Calculated properties

Cd2SSe (P3m1) was studied in PW91, where its volume equals 28 A^3/atom.

SnSi2Ge3 (C222) (+2% biaxial strain in the (001) plane) was studied in DFT-PBEsol, where its volume equals 24 A^3/atom.

zinc blende gallium antimonide was studied in DFT-PBE, where its volume equals 30 A^3/atom.

Within SevenNet-l3i5 (machine-learned potential), ordered Hf0.25Zr0.5Ti0.25O2 (P-42m, No. 111) is found to have a volume of 11 A^3/atom.

In2S2Se (Cc, No. 9) (-3% biaxial strain in the (001) plane) was studied in PET-MAD-S 1.6 (machine-learned potential), where its volume equals 23 A^3/atom.

ordered In0.75Ga0.25Se0.75S0.25 (P3m1, No. 156) (-1.5% biaxial strain in the (0001) plane) was studied in DFT (LDA), where its volume equals 26 A^3/atom.

Within DFT-PBE, ScAl3O6 (Cm) is found to have a volume of 10 A^3/atom.

Within DFT (LDA), Bi2STe2 (R3m, No. 160) is found to have a volume of 30 A^3/atom. In the lab, Bi2STe2 (R-3m) shows a volume of 32.29 Å³/atom (diffraction).

Within MACE-MPA-0 (machine-learned potential), MoNiSi4 (R-3m, No. 166) (remark: doubtful: it relaxed to a cell whose proportions differ from the given one's by over 8%) is found to have a volume of 14 A^3/atom.

AlBiCa4 (P4mm, No. 99) was studied in PET-MAD-S 1.6 (machine-learned potential), where its volume equals 33 A^3/atom.

Within PET-OMat-S (machine-learned potential), AlC2W3 (P63/mmc, No. 194) is found to have a volume of 13 A^3/atom.

ScAl2BN4 (P3m1) was studied in MACE-MPA-0 (machine-learned potential), where its volume equals 10 A^3/atom.